orthorhombic AsO4P (Cmcm); r²SCAN; ρ_calc: 3.548 g cm⁻³; mean distance to the closest neighbouring atom: 1.598 Å; unit-cell parameter a: 6.608 Å; b-axis lattice constant: 6.421 Å; c-axis lattice parameter: 7.497 Å; average of the 8 shortest interatomic distances from the As site: 2.391 Å
orthorhombic Ge (Cmcm); GGA-PBEsol (remark: without LO-TO splitting); ω_max(Γ): 303 cm^-1 [lab value: Ge (diamond cubic, Fd-3m): highest zone-centre phonon = 300.5 cm⁻¹ (300 K, micro-Raman spectroscopy)]
orthorhombic NTi2Zr (Cmmm); r²SCAN; ΔE_f: -1.12 eV atom⁻¹
tetragonal Al4GaSb5 (I-4); MN15-L; hole conductivity effective mass (directional harmonic mean): 0.212 m_e
orthorhombic Co4NbTa4W2Zr (Amm2); HSE06; volume per atom: 15.2 Å³/atom
tetragonal Br5ClCs2Ru (I4mm); HSE12s; volume per atom: 35.6 Å³/atom
tetragonal InTi3 (I4/mmm); HISS; calculated band gap: 0.00 eV
hexagonal AgAuK6O2 (P-6m2); r²SCAN; calculated band gap: 1.01 eV
1T-HfS2 (P-3m1); PBEsol on HSE06 bands with spin–orbit coupling; electron mobility (directional average, 300 K): 29.17 cm²/(V s); electron mobility (⊥ c, 300 K): 37.53 cm²/(V s); c-axis component of the electron mobility tensor at 300 K: 12.47 cm²/(V s); μ_n (∥ stress, 300 K): 37.53 cm²/(V s); mean transverse electron mobility (⊥ to the loading axis, 300 K): 25.00 cm²/(V s); hole mobility μ_h at 300 K (averaged over directions): 21.81 cm²/(V s)
trigonal As2Mn2Sr (P-3m1); GGA-PBEsol (remark: not the ground state); ρ_calc: 5.914 g cm⁻³; mean distance to the closest neighbouring atom: 2.500 Å; unit-cell parameter a: 3.940 Å; c-axis lattice parameter: 7.254 Å; average of the 4 shortest interatomic distances from the As site: 2.391 Å
tetragonal GaLaY2 (P4/mmm); PET-MAD-S 1.6 (machine-learned potential); ΔE_f: -0.36 eV atom⁻¹
rhombohedral Al3Ga2N5 (R3m), biaxially strained by -1.2% in the (0001) plane; GGA-PBEsol; calculated direct gap E_g,dir: 2.894 eV [lab value: Al3Ga2N5 (alloy, P63mc): band gap = 5.0 eV (film, 10 K, band-edge photoluminescence peak)]
chalcopyrite InLiS2; HSEsol+SOC; volume per atom: 22.2 Å³/atom [lab value: InLiS2 (Pna21): volume = 22.43 Å³/atom (diffraction)]
Al3AsSb2 (P3m1); TPSS; hole conductivity effective mass (directional harmonic mean): 0.205 m_e
tetragonal NiTi2 (I4/mmm), lattice fixed to that of Ti2Pd; r²SCAN (remark: without LO-TO splitting); ω_max(Γ): 283 cm^-1
open-framework Si (Si24) (Cmcm); r²SCAN; bulk modulus: 85 GPa [lab value: bulk modulus = 91 GPa (powder, synchrotron X-ray diffraction in a diamond anvil cell)]
NbFeCoSi (F-43m); HSE06; average DOS within approximately ±0.2 eV of the Fermi level: 0.112 states/eV per atom; spin polarization ratio near the Fermi energy: 76.67 %; maximum atom-resolved spin moment: 1.441 Bohr magnetons
tetragonal Ba2CdO6W (I4/m); r²SCAN; ΔE_f: -2.67 eV atom⁻¹
trigonal CsHKP (P3m1); GGA-PBEsol; ΔE_f: -0.31 eV atom⁻¹
O4SiZn2-II, under 9 GPa pressure; r²SCAN; volume change: -5.529 %
Rb2PdAgF6 (Fm-3m); GGA-PBEsol; volume per atom: 16.1 Å³/atom
orthorhombic Ag3Sn, uniaxial strain ε = -0.75% along [010]; HISS; volume per atom: 18.9 Å³/atom [lab value: unstrained Ag3Sn (Pmmn): volume = 18.49 Å³/atom (diffraction)]
triclinic Cd2HgS2Se (P1); HSE06+D3(BJ) (remark: doubtful: it includes the strain energy of another functional's geometry); mixing energy relative to Hg3S2Se and Cd3S2Se in the C2 structure: 13.57 meV per atom
rhombohedral Ba2La4O7S (R3m), biaxially strained by +1.5% in the (0001) plane; PET-OMAD-S+D3(BJ) (machine-learned potential); volume per atom: 20.6 Å³/atom